Computed values

When N on the O site (N_O) (next to 1 Mn and 2 Ti) in TiMnO4 in P21/c (1 in every 24 substituted) is calculated with HSE06 hybrid DFT, the calculated largest energy gap near the Fermi level is 2.186 eV, the calculated occupied-unoccupied gap is 2.186 eV, the total magnetic moment per cell is 1 μ_B and the maximum atom-resolved spin moment is 2.704 μ_B.
We ran HSE06 hybrid DFT on a neutral Y antisite on the Tl site (Y_Tl) (site 1 of 2) in AcYTl2Se4 in P2/m (32 atoms per supercell) (remark: doubtful: the moment doesn't fit the electron count, so bands are partly filled on this k-mesh) and found that its calculated largest energy gap near the Fermi level is 1.699 eV, its calculated occupied-unoccupied gap is 0.000 eV, its total magnetic moment per cell is 1 μ_B and its maximum atom-resolved spin moment is 0.084 μ_B.
We ran HSE06 hybrid DFT on a neutral vacant Al site (Va_Al) (site 2 of 2) in ordered Al2Zr0.5Ti0.5O5 in Amm2 (48 atoms per supercell) and found that its calculated largest energy gap near the Fermi level is 2.264 eV, its calculated occupied-unoccupied gap is 2.264 eV, its total magnetic moment per cell is 3 μ_B and its maximum atom-resolved spin moment is 0.750 μ_B.
We ran DFT-LDA on Ga7AlP8 in Pm and found that its calculated largest energy gap near the Fermi level is 1.267 eV and its calculated occupied-unoccupied gap is 1.267 eV.
We ran DFT (PBEsol) on elpasolite Cs2NaUCl6 and found that its calculated largest energy gap near the Fermi level is 4.375 eV and its calculated occupied-unoccupied gap is 0.446 eV.
When 4H-Ge is calculated with r2SCAN+D3(BJ)-ATM, the calculated largest energy gap near the Fermi level is 0.255 eV and the calculated occupied-unoccupied gap is 0.255 eV.
We ran r2SCAN meta-GGA on Nb on the Ti site (Nb_Ti) (site 1 of 2) in Cu2Ti3O8 in C2/m (1 in every 6 substituted) (remark: not the ground state) and found that its calculated largest energy gap near the Fermi level is 0.590 eV and its calculated occupied-unoccupied gap is 0.000 eV.
We ran HSE12s on Zn substituting for Cd in a sheet of CdBr2 (1 in 12) and found that its calculated largest energy gap near the Fermi level is 4.697 eV and its calculated occupied-unoccupied gap is 4.697 eV.
We ran HSE06+SOC on As on the Mo site (As_Mo) in rhombohedral MoS2 (1 in every 16 substituted) (remark: doubtful) and found that its calculated largest energy gap near the Fermi level is 0.452 eV and its calculated occupied-unoccupied gap is 0.452 eV.
We ran r2SCAN meta-GGA on O on the F site (O_F) in RuAgF6 in P-31c (doped with 2.78% oxygen) (remark: doubtful) and found that its calculated largest energy gap near the Fermi level is 0.482 eV.
When a neutral vacant P site (Va_P) in ordered In0.25Ga0.75P0.25As0.75 in Pmm2 (32 atoms per supercell) is calculated with r2SCAN+D4, the calculated largest energy gap near the Fermi level is 0.411 eV and the calculated occupied-unoccupied gap is 0.000 eV.
When Ga6AlN7 in Cm is calculated with GW (G0W0 from HSE06), the calculated largest energy gap near the Fermi level is 3.773 eV and the calculated occupied-unoccupied gap is 3.773 eV.
When As on the P site (As_P) in K3InP2 in C2/c (1 in every 8 substituted) is calculated with HSE06 hybrid DFT, the calculated largest energy gap near the Fermi level is 1.454 eV and the calculated occupied-unoccupied gap is 1.454 eV.
We ran r2SCAN+D4 on InGa5AlSb7 in Cm and found that its calculated largest energy gap near the Fermi level is 0.520 eV and its calculated occupied-unoccupied gap is 0.520 eV.
When Ca on the Mg site (Ca_Mg) (site 2 of 2) in MgS in Pmmn (1 in every 24 substituted) is calculated with GW (G0W0 from r2SCAN), the calculated largest energy gap near the Fermi level is 5.035 eV and the calculated occupied-unoccupied gap is 5.035 eV.
When a neutral vacant Ta site (Va_Ta) (next to 3 N and 3 O) in SrTaNO2 in Pm (30 atoms per supercell) is calculated with DD-RSH-CAM, the calculated largest energy gap near the Fermi level is 1.887 eV, the calculated occupied-unoccupied gap is 1.887 eV, the total magnetic moment per cell is 1 μ_B and the maximum atom-resolved spin moment is 0.369 μ_B. Experimentally, undoped SrTaNO2 (alloy, I4/mcm) has a band gap of 2.2 eV.
When ScVO4 in Cmcm is calculated with vdW-DF-C09, the calculated largest energy gap near the Fermi level is 3.034 eV and the calculated occupied-unoccupied gap is 3.034 eV. As measured, ScVO4 (I41/amd) has an optical gap of 3.49 eV (77 K, lowest band of the luminescence excitation spectrum).
When KInGe2O6 in C2/c is calculated with Hartree-Fock, the calculated largest energy gap near the Fermi level is 13.27 eV and the calculated occupied-unoccupied gap is 13.27 eV.
We ran DD-r2SCANH on a neutral O interstitial in Hf5SSe9 in P3m1 (45-atom cell) and found that its calculated largest energy gap near the Fermi level is 1.036 eV and its calculated occupied-unoccupied gap is 1.036 eV.
We ran HSE06 hybrid DFT on Ag substituting for Si in Zn2SiO4 in I-42d (1 in 8) and found that its calculated largest energy gap near the Fermi level is 1.936 eV, its calculated occupied-unoccupied gap is 1.892 eV, its total magnetic moment per cell is 3 μ_B and its maximum atom-resolved spin moment is 0.775 μ_B. When undoped Zn2SiO4 (willemite, R-3) is measured, the band gap is 5.4 eV.
When MgInSiN3 in Cc is calculated with MS0, the calculated largest energy gap near the Fermi level is 2.420 eV and the calculated occupied-unoccupied gap is 2.420 eV.
We ran mBEEF on Ba2SiS4 in P21/m and found that its calculated largest energy gap near the Fermi level is 3.906 eV and its calculated occupied-unoccupied gap is 3.906 eV.
We ran HSE06 hybrid DFT on a neutral Te vacancy (site 5 of 6) in MgHg2Zn3Te6 in P3m1 (48-atom cell) and found that its calculated largest energy gap near the Fermi level is 0.464 eV and its calculated occupied-unoccupied gap is 0.464 eV.
We ran r2SCAN meta-GGA on Sn on the Ge site (Sn_Ge) in Sr2GeO4 in P21/c (1 in every 4 substituted) and found that its calculated largest energy gap near the Fermi level is 3.822 eV and its calculated occupied-unoccupied gap is 3.822 eV.